Calculated properties

* Cd3MgSeTe3 (space group No. 160), neutral selenium antisite on the tellurium site (site 1 of 3), 32-atom host supercell: TASK computed largest gap near EF 2.097 eV, computed HOMO-LUMO gap 2.097 eV
* FeCuBr2I2 (space group No. 5): DFT-HSE06 (remark: not the ground state) computed largest gap near EF 1.607 eV, computed HOMO-LUMO gap 1.607 eV, largest atomic spin magnetic moment 3.905 μB
* La2ScAlO6 (space group P21/c), Lu substituting for Sc, 1 in 4: HISS computed largest gap near EF 6.746 eV, computed HOMO-LUMO gap 6.746 eV
* ZrHf3S7Se (space group No. 6): DFT (LDA) computed largest gap near EF 0.699 eV, computed HOMO-LUMO gap 0.699 eV
* NiPtTi2Si2 (space group No. 160): DFT-PBEsol computed largest gap near EF 0.900 eV, computed HOMO-LUMO gap 0.900 eV
* TiKPSe5 (space group No. 2), neutral phosphorus antisite on the selenium site (site 4 of 4), 32-atom host supercell: WC computed largest gap near EF 0.436 eV, computed HOMO-LUMO gap 0.436 eV
* calcite-type iron(III) borate, cobalt-for-iron substitution, on 1 of 8 sublattice sites: HSE03 (remark: doubtful) computed largest gap near EF 2.144 eV, computed HOMO-LUMO gap 2.144 eV
* Ga3Al3P5As (space group P2), neutral Ga-on-Al antisite (next to 4 P), 24-atom cell: EV93 computed largest gap near EF 1.986 eV, computed HOMO-LUMO gap 1.986 eV
* V2MgO2F6 (space group No. 5), neutral native oxygen interstitial, 33-atom host supercell: DFT-HSE06 (remark: doubtful) computed largest gap near EF 3.030 eV
* ThNAt (space group P4/nmm): optB88-vdW computed largest gap near EF 2.542 eV, computed HOMO-LUMO gap 2.542 eV
* Ni4Ti3HfSi4 (space group No. 215): vdW-DF-C09 computed largest gap near EF 0.790 eV, computed HOMO-LUMO gap 0.790 eV
* Cd2SSe (space group Pmm2): M06-SX computed largest gap near EF 1.746 eV, computed HOMO-LUMO gap 1.746 eV
* K2HgSiTe4 (space group I-42m), Ga substituting for Hg, 1 in 4: vdW-DF-cx computed largest gap near EF 0.794 eV, computed HOMO-LUMO gap 0.000 eV
* LaAg5F8 (space group I-4m2), Hg substituting for Ag (site 2 of 2), 20% Hg: DFT-HSE06 computed largest gap near EF 2.739 eV, computed HOMO-LUMO gap 0.000 eV
* CdMgSeTe (space group No. 24): DFT-r2SCAN computed largest gap near EF 1.812 eV, computed HOMO-LUMO gap 1.812 eV
* K2GeSe3 (space group P-1), Sr substituting for K (site 1 of 2), 1 in 12: DFT-HSE06 (remark: doubtful: the k-mesh, or the interpolation on it, may be too coarse) computed largest gap near EF 2.287 eV
* RbK3Ag2Sb2 (space group Pm): TPSSh computed largest gap near EF 1.646 eV, computed HOMO-LUMO gap 1.646 eV
* Al3PAs2 (space group No. 119), neutral hydrogen in an interstitial position, 30-atom host supercell: DFT-PBEsol computed largest gap near EF 1.028 eV, computed HOMO-LUMO gap 0.000 eV
* Ga5BAs6 (space group No. 1), silicon-for-arsenic substitution (site 5 of 6), on 1 of 24 sublattice sites: DFT-HSE06 computed largest gap near EF 1.009 eV, computed HOMO-LUMO gap 0.000 eV
* Rb2SrCdAs2 (space group P-4m2): DFT-HSE06 computed largest gap near EF 1.111 eV, computed HOMO-LUMO gap 1.111 eV
* rock-salt cadmium(II) sulfide, ruthenium-for-cadmium substitution, on 1 of 27 sublattice sites: r2SCAN+rVV10 (remark: doubtful) computed largest gap near EF 0.245 eV; vs measured: undoped CdS (phase not stated): band gap = 2.42 eV (direct, bulk)
* H2MnPCO6 (space group C2/m), Ni substituting for Mn, 1 in 4: DFT-PBEsol (remark: doubtful) computed largest gap near EF 0.792 eV
* beta-CuCNS (space group No. 160): DD-r2SCANH computed largest gap near EF 4.298 eV, computed HOMO-LUMO gap 4.298 eV; vs measured: band gap = 3.6 eV (beta, hexagonal (rhombohedral), powder, UV-visible absorption)
* MgCd7Se6Te2 (space group C2), As substituting for Se (site 2 of 3), 1 in 18: DFT-HSE06 computed largest gap near EF 1.430 eV, computed HOMO-LUMO gap 0.000 eV
* MgNa4Si2Se6 (space group No. 5): DFT-r2SCAN computed largest gap near EF 3.295 eV, computed HOMO-LUMO gap 3.295 eV; vs measured: band gap = 2.85 eV (monoclinic)
* In2Sc3Y2N7 (space group No. 160), sulfur-for-nitrogen substitution (site 3 of 7), on 1 of 21 sublattice sites: DFT-HSE06 computed largest gap near EF 1.503 eV, computed HOMO-LUMO gap 0.000 eV
* Ti2HfBa3O9 (space group No. 164), gallium-for-titanium substitution, on 1 of 6 sublattice sites: DFT-PBEsol computed largest gap near EF 2.444 eV, computed HOMO-LUMO gap 0.000 eV
* chalcopyrite magnesium germanium diarsenide, nickel-for-germanium substitution, on 1 of 8 sublattice sites: DFT-PBEsol computed largest gap near EF 0.321 eV, computed HOMO-LUMO gap 0.000 eV
* ZrCu2S3, iodine-for-sulfur substitution (next to 2 Cu and 2 Zr) in a sheet, on 1 of 18 sublattice sites: DFT-HSE06 computed largest gap near EF 1.154 eV, computed HOMO-LUMO gap 0.000 eV
* β-tellurium(VI) oxide, tin-for-tellurium substitution, on 1 of 8 sublattice sites: MS-B86bl computed largest gap near EF 1.312 eV, computed HOMO-LUMO gap 0.000 eV; vs measured: undoped TeO3 (VF3-type rhombohedral (phase I, beta-TeO3), R-3c): band gap = 3.25 eV (powder)
* GaIn2P3 (space group No. 31), neutral phosphorus antisite on the indium site (site 1 of 2), 24-atom host supercell: DFT-HSE06 (remark: doubtful) computed largest gap near EF 0.572 eV
* ZnHgSSe (space group No. 8), neutral missing mercury atom (site 2 of 3), 48-atom host supercell: vdW-DF computed largest gap near EF 0.371 eV, computed HOMO-LUMO gap 0.000 eV